DFT results

Calculations on a slab model of the (10-10) surface of YPt2Ga (about 11 Å thick (on the ordered crystal's own axes)) with DFT-PBEsol yield a calculated band gap of 0.00 eV. Calculations on the (110) surface of Ge2SnTe4 [C2/m] (7.7 Å film) with r2SCAN+SOC yield a calculated band gap of 0.00 eV. With HSE06+D3, we obtain for an isolated sheet of YAsS4 [P-1] (1 layer) a calculated band gap of 2.86 eV. Calculations on the (1 0 0) surface plane of InGa3Al2As6 [C2] (18.2 Å film) with HISS+SOC yield a calculated band gap of 1.71 eV. Calculations on the (11-20) surface of InGa3N2As2 [R3m] (3.6 Å film) with DFT-HSE06 yield a calculated band gap of 2.45 eV. Calculations on Al2GaPN2 [C2] with HSE03 yield a calculated band gap of 0.00 eV. Calculations on a slab model of the (111) surface of Pt (about 9 Å thick, with Pd for the outermost Pt) with PBEsol+DMFT yield a calculated band gap of 0.00 eV. With HSEsol, we obtain for La6PSb5 [C2/m] a calculated band gap of 0.00 eV. Calculations on the (1 0 1) surface plane of Fe2Pt3Ni [P4/mmm] (10.4 Å film) with PBEsol+DMFT yield a calculated band gap of 0.00 eV. Calculations on ZrTaSi [I4/mmm] with HSE03 yield a calculated band gap of 0.00 eV. Calculations on the (0 1 0) surface plane of AgZnGaSe3 [Cm] (10.0 Å film) with DFT-HSE06 yield a calculated band gap of 2.31 eV. Calculations on CaCd3O2S2 [Pmm2] with DFT-HSE06 yield a calculated band gap of 1.70 eV. With optB88-vdW, we obtain for La4PtPd3 [Pmm2] a calculated band gap of 0.00 eV. With r2SCAN+SOC, we obtain for the (10-10) surface plane of YNb2B6 [P6/mmm] (4.7 Å film) a calculated band gap of 0.00 eV. With DFT-PBEsol, we obtain for the (11-20) surface plane of NiAg2Cu4 [R3m] (4.0 Å film) a calculated band gap of 0.00 eV. Calculations on Sr6Se2Te3S [Cm] with r2SCAN+SOC yield a calculated band gap of 1.94 eV. Calculations on BaBi2O6 [P-31m] with DFT (LDA) yield a calculated band gap of 1.55 eV. Measurements on it find a band gap of 2.6 eV (powder, 295 K, diffuse reflectance). Calculations on the (0 0 1) surface plane of ordered Ga0.2Al0.8N [Immm] (14.4 Å film) with HISS yield a calculated band gap of 2.93 eV. Calculations on Ge [I4/mmm] with DFT-HSE06 yield a calculated band gap of 0.00 eV. Calculations on the (1 1 0) surface plane of Pt4NiCu5 [C2/m] (10.9 Å film) with DFT-HSE06 yield a calculated band gap of 0.00 eV. Calculations on the (1 0 1) surface plane of Ga2Te5 [I4/m] (20.6 Å film) with DFT-r2SCAN yield a calculated band gap of 1.15 eV. When Ga2Te5 (I4/m) is measured, the smallest direct gap is 1.36 eV (film, optical absorption corrected for scattering). With r2SCAN+SOC, we obtain for the (1 0 0) surface plane of ZrIn2Ga [I4/mmm] (4.1 Å film) a calculated band gap of 0.00 eV. With vdW-DF3-opt2, we obtain for the (110) surface of CuBi3O6 [P2/m] (9.5 Å film) a calculated band gap of 0.36 eV. Calculations on the (1 1 0) surface plane of ordered W0.1Mo0.9 [P4/mmm] (6.6 Å film) with DFT-HSE06 yield a calculated band gap of 0.00 eV.